Benchmark for EuCo2As2 (I4/mmm)

Lattice constant c
- calculated, DFT (PBEsol): 10.21 Å
- calculated, DFT (PBE): 10.47 Å
- measured: 11.306 Å (single crystal, 295 K, single-crystal XRD)
- measured: 11.101 Å (tetragonal ThCr2Si2-type, 300 K, synchrotron powder XRD)
- measured: 11.512 Å (ThCr2Si2 type, single crystal, 293 K, single-crystal X-ray diffraction)
- measured: 11.063 Å (tetragonal ThCr2Si2-type, 300 K, laboratory powder XRD)

Lattice constant a
- calculated, DFT (PBE): 4.022 Å
- calculated, DFT (PBEsol): 3.958 Å
- measured: 3.948 Å (ThCr2Si2-type tetragonal, 300 K, diffraction)
- measured: 3.91 Å (single crystal, 295 K, single-crystal XRD)
- measured: 3.929 Å (ThCr2Si2 type, single crystal, 293 K, single-crystal X-ray diffraction)
- measured: 3.967 Å (295 K, laboratory powder XRD)

Net moment
- calculated, DFT (r2SCAN): 1.76 μB/atom
- calculated, DFT (PBEsol): 1.637 μB/atom
- calculated, PW91: 1.673 μB/atom
- calculated, DFT (PBE): 1.668 μB/atom
- measured: 1.406 μB (saturation moment per atom, ThCr2Si2-type tetragonal, 2 K, high-field magnetisation)
- measured: 1.408 μB (saturation moment per atom, body-centered tetragonal ThCr2Si2 type, 2 K, high-field magnetization)

Bulk modulus
- calculated, DFT (r2SCAN): 86 GPa
- measured: 48 GPa (powder, synchrotron XRD in a diamond anvil cell)